DFT results

## ZrCo2Sn in I4/mmm, #139
PET-OMat-S (machine-learned potential) results
average volume per atom: 15.6 A^3/atom
measured: ZrCo2Sn (Fm-3m): volume 15.13 Å³/atom (diffraction)

## RhCu2Al4 in I4/mmm, #139
PBEsol results
average volume per atom: 14.4 A^3/atom

## In2AsP in Cm
PET-OMat-S (machine-learned potential) results
average volume per atom: 28.0 A^3/atom

## Al3B4N7 in R3m, #160
PET-OMat-S (machine-learned potential) results
average volume per atom: 8.0 A^3/atom

## GaAlTe3 in Cmc21, #36
MACE-MPA-0+D3(BJ) (machine-learned potential) results
average volume per atom: 28.4 A^3/atom

## Al4AsSb3 in P3m1, #156
PET-OMat-S (machine-learned potential) results
average volume per atom: 28.5 A^3/atom

## Hf2Nb2Cu in I4/mmm
PET-OMat-S (machine-learned potential) results
average volume per atom: 18.4 A^3/atom

## Sc2InAlN4 in R-3m, #166, +1% strain applied along the [0001] axis
PBEsol results
average volume per atom: 10.9 A^3/atom

## RuSi (ruthenium monosilicide) in Immm, #71
LDA results
average volume per atom: 13.0 A^3/atom

## LiNaAl2S4 in I-4, #82
TM results
average volume per atom: 20.8 A^3/atom

## AlGaN2 in R3m, #160, biaxially strained by +0.8% in the (0001) plane
PBEsol results
average volume per atom: 11.1 A^3/atom

## B2 ScAl in Pm-3m
MS-B86bl results
average volume per atom: 19.5 A^3/atom

## Au4Ca4Bi3Sb in P-43m, #215
HSE06 results
average volume per atom: 27.1 A^3/atom

## LaNiPdAs2 in F222, #22
r2SCAN+rVV10 results
average volume per atom: 18.2 A^3/atom

## ZrReS2Te2 in P3m1, #156
rev-vdW-DF2 results
average volume per atom: 24.1 A^3/atom

## bcc barium
r2SCAN+D3(BJ)-ATM results
average volume per atom: 63.3 A^3/atom
measured: volume 63.44 Å³/atom (300 K, diffraction)